Computed values

DFT-r2SCAN predicts that Ta2B (space group I4/mcm) (+4.5% biaxial strain in the (001) plane) has a DOS within ~0.2 eV of E_F of 0.496 states/eV per atom, a total energy per atom referenced to zero strain of 81.15 meV/atom and a ⟨σ_∥⟩ (tension positive) of 20.37 GPa. DFT-r2SCAN predicts that Y2PdAu3Ga4 (space group No. 115) has a DOS within ~0.2 eV of E_F of 0.442 states/eV per atom. DFT-r2SCAN gives Ti5TeS3 (space group No. 8) (constrained to the Zr5TeS3 lattice) (remark: doubtful: a control may not isolate what it is meant to, or may not be quite as described) a DOS within ~0.2 eV of E_F of 0.691 states/eV per atom. DFT (LDA) predicts that Nb2MoAu2 (space group I4/mmm) has a DOS within ~0.2 eV of E_F of 0.561 states/eV per atom. HSEsol+SOC predicts that SrAu2Ga2 (space group P4/nmm) (at 1 GPa) has a DOS within ~0.2 eV of E_F of 0.348 states/eV per atom. DFT-PBEsol gives FeSn8 (space group P-62m) a DOS within ~0.2 eV of E_F of 0.647 states/eV per atom. DFT (LDA) predicts that Hf6CoGa2 (space group No. 189) (external pressure of 8 GPa) has a DOS within ~0.2 eV of E_F of 1.024 states/eV per atom. HSEsol+SOC predicts that NbWMoSe6 (space group No. 156) has a DOS within ~0.2 eV of E_F of 0.241 states/eV per atom. optPBE-vdW gives Zr6CoSe2 (space group No. 189) (remark: doubtful: the k-mesh, or the interpolation on it, may be too coarse) a DOS within ~0.2 eV of E_F of 0.655 states/eV per atom. LAK predicts that Sc4BiSe3 (space group Pmmm) (+2.4% uniaxial strain along [010], other dimensions held) has a DOS within ~0.2 eV of E_F of 0.574 states/eV per atom. SCAN gives TaPt7 (space group No. 12) a DOS within ~0.2 eV of E_F of 0.653 states/eV per atom. DFT-r2SCAN predicts that NbZrB2 (space group No. 38) has a DOS within ~0.2 eV of E_F of 0.340 states/eV per atom and a mean Fermi speed of 5.175 10⁵ m/s. DFT-PBEsol gives Zr4AuAsO2 (space group No. 187) a DOS within ~0.2 eV of E_F of 0.412 states/eV per atom. DFT-r2SCAN predicts that SrIr2P2 (space group I4/mmm) (-3% uniaxial strain along [110]) has a DOS within ~0.2 eV of E_F of 0.381 states/eV per atom, a total energy per atom referenced to zero strain of 16.69 meV/atom and an applied uniaxial stress (σ > 0 for tension) of -9.929 GPa. DFT-PBEsol gives ordered LuSe0.25S0.75 (space group No. 65) (constrained to the Sc4SeS3 lattice) a DOS within ~0.2 eV of E_F of 0.320 states/eV per atom. DFT-PBEsol gives Ti2Ni7 (space group No. 12) a DOS within ~0.2 eV of E_F of 0.976 states/eV per atom. SCAN gives Ga2GeN (space group No. 194) a DOS within ~0.2 eV of E_F of 0.329 states/eV per atom. mTASK gives W6PtCu (space group P4/mmm) a DOS within ~0.2 eV of E_F of 0.505 states/eV per atom. PBEsol+SOC gives Co (cobalt) (space group No. 223) a DOS within ~0.2 eV of E_F of 1.221 states/eV per atom, a maximum site-projected spin moment of 1.700 μB and a largest orbital moment magnitude on any atom of 0.079 μB. Experimentally, Co (P63/mmc) has an ordered moment of 1.71 μB (powder, for Co). SCAN gives TiBiO3 (space group No. 221) a DOS within ~0.2 eV of E_F of 0.468 states/eV per atom. mBEEF predicts that Mn2Rh3Sb (space group No. 164) ((0001) biaxial strain, ε = -3%) has a DOS within ~0.2 eV of E_F of 0.329 states/eV per atom, a spin polarization ratio near the Fermi energy of 31.02 % and a maximum site-projected spin moment of 3.982 μB. OFR2 predicts that ordered Sc2BiSe0.5S0.5 (space group No. 119) (constrained to the In4Bi2SeS lattice) has a DOS within ~0.2 eV of E_F of 0.683 states/eV per atom. DFT-PBEsol gives Cs2Li2RhO4 (space group Immm) (+2% biaxial strain in the (001) plane) a DOS within ~0.2 eV of E_F of 0.388 states/eV per atom, a spin polarization ratio near the Fermi energy of -90.89 %, a maximum site-projected spin moment of 0.537 μB, a total energy per atom referenced to zero strain of 4.818 meV/atom and a ⟨σ_∥⟩ (tension positive) of 2.723 GPa. DFT (LDA) gives SnSeTe (space group No. 156) a DOS within ~0.2 eV of E_F of 0.560 states/eV per atom and a mean Fermi speed of 7.429 10⁵ m/s.